formula  space group  case  theory  remark  result  observed
ordered Ga0.6Al0.4As0.8Sb0.2  R3m, rhombohedral  -  LDA  -  volume per atom 23.4 Å³ per atom  -
MgO4Pb3  I4mm, tetragonal  -  rev-vdW-DF2  -  electron effective mass 0.49 m₀  -
Ag2BaSnTe4  Cmm2, orthorhombic  at 4 GPa  PBE  -  lattice parameter a 9.277 Å; unit cell dimension b 10.84 Å; lattice parameter c 4.859 Å; density ρ 6.673 g/cm³; average nearest-neighbor distance 2.845 Å; average Sn-site bond length (4 nearest neighbors) 2.755 Å  -
BiO3Ru  P4mm, tetragonal  at 20 GPa  r2SCAN+rVV10  -  electronic density of states near the Fermi level (within about 0.2 eV) 0.504 states/eV per atom  -
Sr2MnO4  I4/mmm  -  PBE  -  hole effective mass (harmonic mean over directions) 2.051 m₀; largest on-site spin moment 2.589 μB  ordered moment 2.42 μB (K2NiF4 type, for Mn, along c, neutron diffraction)
rocksalt LaS  Fm-3m, cubic  -  r2SCAN+rVV10  -  volume per atom 25.2 Å³ per atom  volume 25.08 Å³/atom (diffraction)
CoFe4Ni2  R-3m, rhombohedral  -  PBE  -  net magnetization 1.98 μB per atom  -
ordered Cs0.5K1.5Se3  Cm, monoclinic  on the lattice of CsRb3Se6  HSE06@PBE  -  calculated lowest direct bandgap 1.614 eV  -
ordered Hf0.4Ti0.6O2  C2/m, monoclinic  -  LAK  doubtful: it includes the strain energy of another functional's geometry  ΔHf -3.37 eV atom⁻¹  -
ordered W0.5Mo0.5STe  P-6m2, hexagonal  at 4 GPa  HSE06  doubtful: the step to a band edge, which was taken from another method's bands, may not hold here  calculated lowest direct bandgap 0.762 eV  -
MgO3Si  R3c, rhombohedral  -1.2% biaxial strain in the (0001) plane  r2SCAN  -  electron effective mass 0.44 m₀  -
1T-HfSe2  P-3m1, trigonal  -  r2SCAN+rVV10  -  frequency of the lowest Γ-point optical mode (negative values denote imaginary frequencies) 106.1 cm-1  -